DFT results

[DFT (r2SCAN)] rhombohedral FeNi₂TeO₆ [R3]: magnetic moment = 0.41 μB per atom
[PBE+U] orthorhombic TlCrO₃ [Pnma]: magnetic moment = 0.00 μB per atom
[DFT-LDA] hcp cobalt, under an applied pressure of 5 GPa: magnetic moment = 1.52 μB per atom; vs lab value: Co (P63/mmc) at ambient pressure: saturation moment per atom 1.72 μB (bulk)
[WC] cubic TiMoCu [F4̄3m], with the lattice vectors of TiMoAl: magnetic moment = 0.89 μB per atom
[DFT-LDA] orthorhombic MgCr₂O₄ (magnesium chromite) [Cmc2₁]: magnetic moment = 0.00 μB per atom
[DFT (PBE)] orthorhombic ordered MnP₀.₅As₀.₅ [Pmn2₁], +3% (001) biaxial strain, out-of-plane dimension fixed: magnetic moment = 0.85 μB per atom
[DFT (PBEsol)] orthorhombic Cs₂CoSe₂ [Ibam], +1.6% (100) biaxial strain, out-of-plane dimension fixed (remark: not the ground state): magnetic moment = 0.60 μB per atom
[DFT (PBE)] Co2Cu3 [R-3m], -0.5% biaxial strain in the (0001) plane: magnetic moment = 0.63 μB per atom
[HSE03] half-Heusler TbNiSb: magnetic moment = 2.00 μB per atom
[DFT (PBE)] tetragonal MnCoNi₆ [P4/mmm]: magnetic moment = 1.12 μB per atom
[AM05] cubic FeRu [Pm3̄m]: magnetic moment = 1.41 μB per atom
[LDA (VWN)] CrOCl (chromium(III) oxychloride), two-dimensional crystal: magnetic moment = 1.00 μB per atom
[WC] trigonal Ti₂Mo₂CN₃ [P3m1] (remark: doubtful): magnetic moment = 0.12 μB per atom
[DFT (PBE)] trigonal CoZnO₂ [P3m1], ferromagnetic (0001) sheets with alternating magnetization: magnetic moment = 0.00 μB per atom
[rSCAN] GeCrTe₃, two-dimensional crystal, in-plane strain: +0.8%, biaxial: magnetic moment = 0.60 μB per atom
[DFT (PBE)] MnFeB2 [P21/m], +1% biaxial strain in the (001) plane, other dimensions held: magnetic moment = 0.81 μB per atom; vs lab value: unstrained MnFeB2 (alloy, Pnma): saturation moment per atom 0.6816 μB (magnetometry)
[DFT-LDA] tetragonal PtNi₂ [I4/mmm], with the lattice vectors of PtCu₂: magnetic moment = 0.56 μB per atom
[DFT (PBE)] orthorhombic VWO₅ [Pmn2₁]: magnetic moment = 0.12 μB per atom
[DFT (PBE)] Ni [Im-3m]: magnetic moment = 0.57 μB per atom; vs lab value: Ni (bcc, Im-3m): saturation moment per atom 0.52 μB (film, grown on GaAs(100), thickness up to 3.5 nm)
[optB88-vdW] Ru6Rh7Co [P3m1], +2% biaxial strain in the (0001) plane: magnetic moment = 0.11 μB per atom
[DFT (PBEsol)] tetragonal Fe₁₂Pt₃Pd [I4/mmm], uniaxial strain ∥ [001]: -1%: magnetic moment = 2.01 μB per atom
[DFT (r2SCAN)] orthorhombic ScFe₂VO₆ [Cmc2₁]: magnetic moment = 0.00 μB per atom
[DFT (PBEsol)] tetragonal SrMnSbF [P4/nmm], biaxially strained by +1.5% in the (001) plane: magnetic moment = 0.00 μB per atom
[DFT (PBEsol)] rhombohedral InGaCuO₄ [R3m], uniaxial strain ∥ [0001]: -1%: magnetic moment = 0.14 μB per atom
[PBEsol+U] rhombohedral EuPbS₂ [R3̄m], biaxially strained by -4.5% in the (0001) plane: magnetic moment = 1.75 μB per atom
[DFT (PBE)] monoclinic Mn₃Co₂Pt₅ [P2/m]: magnetic moment = 1.65 μB per atom
[DFT (r2SCAN)] Pb5HfMn4O15 [Cmm2]: magnetic moment = 0.48 μB per atom
[DFT-LDA] VRh2Sn [I4/mmm], +1% biaxial strain in the (001) plane: magnetic moment = 0.33 μB per atom
[DFT (PBE)] CdMnSeTe [Cm]: magnetic moment = 0.00 μB per atom
[DFT (PBEsol)] rhombohedral MnFeCo₃Ni₃ [R3̄m], biaxially strained by +1.5% in the (0001) plane: magnetic moment = 1.43 μB per atom
[rVV10] rhombohedral PtNi₄ [R3̄m], +2% (0001) biaxial strain, out-of-plane dimension fixed: magnetic moment = 0.61 μB per atom
[DFT-LDA] rhombohedral VCl₃ (vanadium(III) chloride) [R3̄] (remark: not the ground state): magnetic moment = 0.00 μB per atom